MACE-MPA-0 (machine-learned potential) gives Cd2Pb3S4Se (space group R3m) a G_VRH of 17.52 GPa, a Hill-averaged Young's modulus of 47.38 GPa, a polycrystalline Poisson's ratio ν (Hill average) of 0.352, a longitudinal sound velocity vl (polycrystalline) of 3.307 km/s, a polycrystalline shear wave velocity of 1.581 km/s and a Debye temperature derived from elastic moduli of 181.1 K.

GGA-PBEsol gives CSi2 (space group Imma) a volumetric mass density of 3.116 g/cm^3, a mean nearest-neighbour (NN) spacing of 1.817 Å, a unit-cell edge length a of 2.606 Å, a b of 11.55 Å, a lattice constant c of 4.826 Å and an average nearest-neighbor distance at the 4-coordinate C site of 1.751 Å.

GGA-PBEsol gives MoO9W2 (space group Cmmm) (+0.8% biaxial strain in the (001) plane) (remark: doubtful: the gap is so narrow that the bands may be inverted) a me* of 0.23 m_0.

HSE06@PBE gives Ba2GaN4Ta (space group P4mm) a calculated smallest direct gap of 2.141 eV.

GGA-PBEsol gives rutile HfO2 (space group P42/mnm) a calculated smallest direct gap of 3.834 eV. Measurements on HfO2 (phase not stated) find a smallest direct gap of 5.9 eV.

GGA-PBE gives YGaN2 (space group R-3m) (remark: without LO-TO splitting) a highest optical phonon frequency at Γ of 565 cm-1.

PBE+D3(BJ) gives Hg2IP (space group P3m1) a volumetric mass density of 7.295 g/cm^3, a mean nearest-neighbour (NN) spacing of 2.616 Å, a unit-cell edge length a of 4.370 Å, a lattice constant c of 7.695 Å and a mean first-shell distance at the Hg site of 2.508 Å.

GGA-PBE predicts that wurtzite cadmium sulfide (+1.5% biaxial strain in the (0001) plane) has a minimum optical phonon frequency ω_min at the Γ point (imaginary modes negative) of 44.26 cm-1.

r2SCAN+D4 gives Bi5Sb3 (space group R3m) (+1.6% uniaxial strain along [11-20]) an energy relative to the unstrained structure of 1.450 meV atom⁻¹ and a uniaxial stress (tension positive) of 0.910 GPa.

GGA-PBE gives Sb4O4SeTe (space group C2/m) a volume per atom of 18.8 Å³/atom.

GGA-PBE gives HfO9Sr3Ti2 (space group P4/mmm) (at 16 GPa) a dilatation ΔV/V of -7.840 %.

PET-OMat-S (machine-learned potential) gives CdFMgN (space group P3m1) (-1.5% biaxial strain in the (0001) plane) (remark: without LO-TO splitting) a highest optical phonon frequency at Γ of 565 cm-1.

r²SCAN predicts that CHf3N2 (space group C2/m) (C2/m order with 44% unlike pairs) has an E_f of -1.78 eV atom⁻¹.

GGA-PBEsol predicts that LaLiO6Ti2 (space group P4/mmm) (remark: doubtful) has a me* of 0.60 m_0.

HSEsol predicts that O6PbSrTi2 (space group P4/mmm) has a calculated smallest direct gap of 3.265 eV.

r²SCAN gives Sc3In3AlN7 (space group Cm) an E_f of -1.06 eV atom⁻¹.

HSE06@PBE gives an atomically thin sheet of GeS4Sn an ionisation energy of 7.13 eV.

GGA-PBE gives AlCu (space group R-3m) (+1.2% uniaxial strain along [0001]) a near-Fermi-level density of states (DOS, window half-width ≈ 0.2 eV) of 0.307 states/eV per atom and an average Fermi velocity of 9.394 10⁵ m/s.

GGA-PBE predicts that TaNbP2 (space group Cm) has a volume per atom of 16.0 Å³/atom.

PBE+D3(BJ) gives BiCuP2Se6 (space group P-31c) (-0.75% uniaxial strain along [11-20]) a ⟨ε⊥⟩ of 0.278 %.

WC gives Cu3Ni (space group I4/mmm) (-2% uniaxial strain along [100]) (remark: doubtful: the average over energy may be far from the value at the Fermi level itself, and can even change the other way) a near-Fermi-level density of states (DOS, window half-width ≈ 0.2 eV) of 0.478 states/eV per atom.

PET-MAD-S 1.6 (machine-learned potential) predicts that lead metastannate (space group Amm2) (+2.25% biaxial strain in the (010) plane) has a minimum optical phonon frequency ω_min at the Γ point (imaginary modes negative) of -69.63 cm-1.

PBE+D3(BJ) gives Sn2Mo2S7Se (space group P3m1) (+0.5% uniaxial strain along [11-20]) a near-Fermi-level density of states (DOS, window half-width ≈ 0.4 eV) of 0.188 states/eV per atom, an energy relative to the unstrained structure of 0.193 meV atom⁻¹ and a uniaxial stress (tension positive) of 0.717 GPa.

GW (G₀W₀@PBE) predicts that BaO6PbSn2 (space group P4/mmm) (+1% uniaxial strain along [001]) has a calculated band gap of 2.27 eV.

PET-OMat-S (machine-learned potential) predicts that Cd3MgSeTe4Zn (space group C222) has a G_VRH of 14.79 GPa, a Hill-averaged Young's modulus of 39.22 GPa, a polycrystalline Poisson's ratio ν (Hill average) of 0.326, a longitudinal sound velocity vl (polycrystalline) of 3.359 km/s, a polycrystalline shear wave velocity of 1.707 km/s and a Debye temperature derived from elastic moduli of 177.1 K.

GGA-PBE gives CdSSe4Zn4 (space group R3m) (+1.5% uniaxial strain along [0001], other dimensions held) a calculated smallest direct gap of 0.646 eV.

PBE+U predicts that Mn4NiO5 (space group Amm2) has a magnetic moment per atom of 0.30 μB per atom.

GGA-PBE predicts that TiCu (space group C2/m) has a volume per atom of 15.1 Å³/atom. In the lab, TiCu (P4/mmm) shows a volume of 14.08 Å³/atom (diffraction).

r²SCAN gives Hf3O8Zr (space group P-42m) (-0.75% biaxial strain in the (001) plane) a me* of 0.97 m_0.

PBE+D3 gives Al2AsP (space group R3m) a me* of 0.34 m_0.

HSE06@PBE predicts that AgCsF2 (space group P4/mmm) has a calculated smallest direct gap of 3.852 eV.

GGA-PBE predicts that Al2CuIrSc4 (space group R-3m) (+0.5% biaxial strain in the (0001) plane) has an εzz (z normal to the (0001) plane) of -0.241 %.